Simulation summary

Compound & Space group & System & experiment & Method & Remark & Result \\
\hline
Ge4C & I-4m2 & - & - & DFT-r2SCAN & - & density 5.601 g/cm³; mean distance to the nearest neighbour 2.245 Å; lattice constant a 3.702 Å; lattice constant c 26.18 Å; mean distance from the C site to its 4 nearest neighbours 2.119 Å \\
Hf2Si4C3Ge3 & P3m1 & - & - & rev-vdW-DF2 & - & density 6.165 g/cm³; mean distance to the nearest neighbour 2.110 Å; lattice constant a 3.352 Å; lattice constant c 20.02 Å; mean distance from the Hf site to its first shell of neighbours 2.083 Å \\
SnZrSr2O6 & Pmna & - & - & DFT-PBE & - & density 5.729 g/cm³; mean distance to the nearest neighbour 2.176 Å; lattice constant a 5.835 Å; lattice constant b 8.170 Å; lattice constant c 5.851 Å; mean distance from the Sn site to its 6 nearest neighbours 2.093 Å \\
germanium selenide (GeSe) & Cmcm & - & GeSe (orthorhombic, Pnma): density = 5.56 g/cm³ & rev-vdW-DF2 & - & density 5.480 g/cm³; mean distance to the nearest neighbour 2.530 Å; lattice constant a 4.019 Å; lattice constant b 11.28 Å; lattice constant c 4.052 Å; mean distance from the Ge site to its 5 nearest neighbours 2.789 Å \\
Pb4HgSnTe6 & P-3m1 & - & - & DFT-PBE & - & density 7.816 g/cm³; mean distance to the nearest neighbour 3.211 Å; lattice constant a 4.582 Å; lattice constant c 22.36 Å; mean distance from the Hg site to its 6 nearest neighbours 3.140 Å \\
Cd2ZnCaF8 & Immm & - & - & DFT-PBEsol & - & density 4.603 g/cm³; mean distance to the nearest neighbour 2.118 Å; lattice constant a 6.830 Å; lattice constant b 7.109 Å; lattice constant c 7.167 Å; mean distance from the Ca site to its 6 nearest neighbours 2.244 Å \\
Ge2SbInTe5 & P3m1 & - & Ge2SbInTe5 (trigonal, P-3m1): density = 6.4356 g/cm³ (X-ray density from lattice parameters) & rVV10 & - & density 6.060 g/cm³; mean distance to the nearest neighbour 3.010 Å; lattice constant a 4.344 Å; lattice constant c 17.10 Å; mean distance from the In site to its 6 nearest neighbours 3.072 Å \\
ZrTeO4 & Cmmm & - & - & DFT-PBEsol & - & density 5.801 g/cm³; mean distance to the nearest neighbour 2.113 Å; lattice constant a 6.975 Å; lattice constant b 7.024 Å; lattice constant c 3.305 Å; mean distance from the Zr site to its 6 nearest neighbours 2.108 Å \\
CrLiTe2 & P-3m1 & - & a = 3.967, c = 6.553 Å (4 K, time-of-flight neutron powder diffraction) & DFT-PBEsol & - & density 5.875 g/cm³; mean distance to the nearest neighbour 2.771 Å; lattice constant a 4.002 Å; lattice constant c 6.401 Å; mean distance from the Li site to its 8 nearest neighbours 2.974 Å \\
Ga2AsI & P3m1 & - & - & rVV10 & - & density 4.352 g/cm³; mean distance to the nearest neighbour 2.692 Å; lattice constant a 4.103 Å; lattice constant c 35.74 Å; mean distance from the As site to its 3 nearest neighbours 2.463 Å \\
Cd2InN & Cmcm & - & - & DFT-PBE & - & density 7.061 g/cm³; mean distance to the nearest neighbour 2.473 Å; lattice constant a 3.544 Å; lattice constant b 21.55 Å; lattice constant c 4.355 Å; mean distance from the Cd site to its first shell of neighbours 2.382 Å \\
Mo3WN4 & P2/m & - & - & DFT-PBE & doubtful: the cells may differ in a second way, such as a distortion that only some of them made, so their differences needn't come from the stated change & density 10.82 g/cm³; mean distance to the nearest neighbour 2.177 Å \\
Hg2Na3 & P4/mbm & - & Hg2Na3 (Hg2Na3 type, P42/mnm): density = 5.66 g/cm³ (X-ray density from lattice parameters) & DFT-PBE & - & density 5.305 g/cm³; mean distance to the nearest neighbour 3.155 Å; lattice constant a 8.443 Å; lattice constant c 4.129 Å; mean distance from the Na site to its first shell of neighbours 3.260 Å \\
Zr3HfSe8 & Pmmm & - & - & DFT-PBE & - & density 6.358 g/cm³; mean distance to the nearest neighbour 2.789 Å; lattice constant a 4.935 Å; lattice constant b 6.649 Å; lattice constant c 8.628 Å; mean distance from the Se site to its 4 nearest neighbours 2.854 Å \\
SnCd2Se2Te & Immm & - & - & DFT-PBEsol & - & density 6.962 g/cm³; mean distance to the nearest neighbour 2.839 Å; lattice constant a 4.117 Å; lattice constant b 5.963 Å; lattice constant c 12.22 Å; mean distance from the Cd site to its 6 nearest neighbours 2.914 Å \\
ZrZnLi2H8 & P-1 & at 5 GPa & - & DFT-PBEsol & - & density 3.088 g/cm³; mean distance to the nearest neighbour 1.763 Å; mean distance from the Zr site to its 9 nearest neighbours 1.972 Å \\
cubic K3Sb & Fm-3m & - & density = 2.59 g/cm³ (cubic, X-ray density), a = 8.5 Å (cubic DO3) & DFT-PBEsol & - & density 2.708 g/cm³; mean distance to the nearest neighbour 3.624 Å; lattice constant a 8.370 Å; mean distance from the Sb site to its 8 nearest neighbours 3.624 Å \\
cubic perovskite cesium tin fluoride & - & - & - & DFT (LDA) & - & density 5.193 g/cm³; mean distance to the nearest neighbour 2.502 Å; lattice constant a 4.621 Å; mean distance from the Sn site to its 6 nearest neighbours 2.311 Å \\
ScTiPt2 & Amm2 & - & - & DFT-PBEsol & - & density 11.98 g/cm³; mean distance to the nearest neighbour 2.644 Å; lattice constant a 4.355 Å; lattice constant b 3.083 Å; lattice constant c 9.973 Å; mean distance from the Ti site to its 9 nearest neighbours 2.807 Å \\
GeSn4C5 & R3m & - & - & rev-vdW-DF2 & - & density 6.491 g/cm³; mean distance to the nearest neighbour 2.120 Å; lattice constant a 2.876 Å; lattice constant c 65.09 Å; mean distance from the Sn site to its first shell of neighbours 2.904 Å \\
Heusler MnNi2Ge & Fm-3m & - & a = 5.822 Å (L2_1 Heusler, cubic, 300 K, x-ray diffraction) & DFT-PBE & - & density 8.308 g/cm³; mean distance to the nearest neighbour 2.515 Å; lattice constant a 5.807 Å; mean distance from the Ni site to its 8 nearest neighbours 2.515 Å \\
TaVO5 & Pm & - & - & DFT-PBE & - & density 5.734 g/cm³; mean distance to the nearest neighbour 1.828 Å; lattice constant a 3.839 Å; lattice constant b 3.679 Å; lattice constant c 6.583 Å; β of the conventional cell 103.7 ° \\
Ge2SnTiO6 & P4/mmm & - & - & DFT-PBEsol & - & density 5.579 g/cm³; mean distance to the nearest neighbour 2.084 Å; lattice constant a 3.941 Å; lattice constant c 7.817 Å; mean distance from the Ge site to its 12 nearest neighbours 2.780 Å \\
Ge3Sn & Cm & - & - & DFT-PBE & - & density 5.206 g/cm³; mean distance to the nearest neighbour 2.551 Å; lattice constant a 15.65 Å; lattice constant b 4.232 Å; lattice constant c 7.316 Å; β of the conventional cell 117.6 ° \\
NbHfBa2O6 & P4/mmm & - & - & DFT-PBEsol & - & density 7.628 g/cm³; mean distance to the nearest neighbour 2.221 Å; lattice constant a 4.114 Å; lattice constant c 8.256 Å; mean distance from the Nb site to its 6 nearest neighbours 2.051 Å \\
ZrHf3C3As & Pmmm & - & - & DFT-r2SCAN & - & density 10.64 g/cm³; mean distance to the nearest neighbour 2.353 Å; lattice constant a 3.376 Å; lattice constant b 4.914 Å; lattice constant c 6.941 Å; mean distance from the As site to its 6 nearest neighbours 2.548 Å \\
TiNiSi2 & Pmn21 & - & - & DFT-PBE & - & density 5.141 g/cm³; mean distance to the nearest neighbour 2.425 Å; lattice constant a 3.813 Å; lattice constant b 5.527 Å; lattice constant c 4.988 Å; mean distance from the Ti site to its 16 nearest neighbours 2.924 Å \\
Cu2OSe & P-6m2 & - & - & DFT-PBEsol & - & density 6.032 g/cm³; mean distance to the nearest neighbour 2.017 Å; lattice constant a 3.756 Å; lattice constant c 15.02 Å; mean distance from the O site to its first shell of neighbours 2.111 Å \\
InAl3N4 & Pm-3m & - & - & DFT (LDA) & - & density 5.574 g/cm³; mean distance to the nearest neighbour 2.109 Å; lattice constant a 4.217 Å; mean distance from the Al site to its 6 nearest neighbours 2.109 Å \\
ZrHfSr2O6 & Amm2 & - & - & DFT-PBEsol & - & density 6.431 g/cm³; mean distance to the nearest neighbour 2.159 Å; lattice constant a 8.222 Å; lattice constant b 5.810 Å; lattice constant c 5.848 Å; mean distance from the Zr site to its 4 nearest neighbours 2.050 Å \\
VSnTe4 & P3m1 & - & - & PBE+D3(BJ) & - & density 6.848 g/cm³; mean distance to the nearest neighbour 2.828 Å; lattice constant a 3.939 Å; lattice constant c 12.27 Å; mean distance from the Te site to its 3 nearest neighbours 2.831 Å \\
AgPO2 & P4mm & - & - & PBE+D3(BJ) & - & density 5.804 g/cm³; mean distance to the nearest neighbour 1.947 Å; lattice constant a 3.247 Å; lattice constant c 4.635 Å; mean distance from the P site to its 4 nearest neighbours 1.755 Å \\